Computed values

- hcp Ru (P63/mmc): GGA-PBEsol θD^el 582.8 K [experimental value: Debye temperature 580 K (A3)]
- Ni2PtSi4Zr (Pm, monoclinic): GGA-PBEsol distance from nickel to the closest atom in its first coordination shell 2.235 Å, longest Ni–neighbour distance in the first coordination sphere 2.798 Å
- B4CoFe3 (Pm, monoclinic): MACE-MPA-0 (machine-learned potential) G_VRH 157.8 GPa, aggregate Young's modulus Y (VRH) 392.8 GPa, ν (Hill average) 0.244, polycrystalline longitudinal sound velocity 8.040 km s⁻¹, transverse elastic wave velocity in the polycrystal 4.677 km s⁻¹, θD^el 780.4 K
- Ba2CdH8Sn (P4mm, tetragonal), -3% biaxial strain in the (001) plane: r2SCAN+D3(BJ) (remark: doubtful) electronic density of states near the Fermi level (within about 0.4 eV) 0.064 states/eV per atom
- SiO2 (I41/amd): rigid-ion Morse (force field) (remark: doubtful: it relaxed to a cell whose proportions differ from the given one's by over 8%) volume per atom 9.0 Å3/atom [experimental value: SiO2 (P3121): volume 12.56 Å³/atom (diffraction)]
- ordered CdTe0.5S0.5 (P4/mmm, tetragonal): LDA (remark: doubtful) electronic density of states near the Fermi level (within about 0.2 eV) 0.267 states/eV per atom
- manganese phosphorus trisulfide (C2/m, monoclinic), -0.5% biaxial strain in the (001) plane: rev-vdW-DF2 total magnetic moment per atom 0.00 μ_B/atom
- gallium(II) selenide, 2D form: LDA conduction band minimum below the vacuum level 4.13 eV
- LiTaO3 (Cmcm): HSE06@PBE theoretical energy band gap 5.52 eV [experimental value: LiTaO3 (R3c): band gap 4.7 eV]
- Al2Ru2TiW (Imm2, orthorhombic): MACE-MPA-0 (machine-learned potential) lowest Γ-point phonon frequency excluding acoustic modes (imaginary reported as negative) -90.25 cm⁻¹
- Cl2MoSb2W (P-6m2, hexagonal): rVV10 electronic density of states near the Fermi level (within about 0.2 eV) 0.906 states/eV per atom, spin polarisation of the electronic states near the Fermi level 19.34 %, maximum atom-resolved spin moment 0.395 μ_B
- PtSeTe (P3m1, trigonal): optB88-vdW electronic density of states near the Fermi level (within about 0.2 eV) 0.346 states/eV per atom
- BGaP2 (P3m1, trigonal), +1% biaxial strain in the (0001) plane: PW91 lowest Γ-point phonon frequency excluding acoustic modes (imaginary reported as negative) 117.6 cm⁻¹
- rhombohedral potassium niobium oxide, +1% biaxial strain in the (0001) plane: GGA-PBE volume per atom 13.6 Å3/atom [experimental value: unstrained KNbO3 (P4mm): volume 12.98 Å³/atom (diffraction)]
- PdNiGeSi (P4mm), -1.6% biaxial strain in the (100) plane: GGA-PBEsol lattice parameter c 4.851 Å, D_calc 8.274 g/cc, avg. NN distance rNN 2.344 Å, distance from germanium to the closest atom in its first coordination shell 2.343 Å, longest Ge–neighbour distance in the first coordination sphere 2.801 Å, εzz (z normal to the (100) plane) 2.504 %
- CdNaSb (Pnma, orthorhombic): r²SCAN theoretical energy band gap 0.44 eV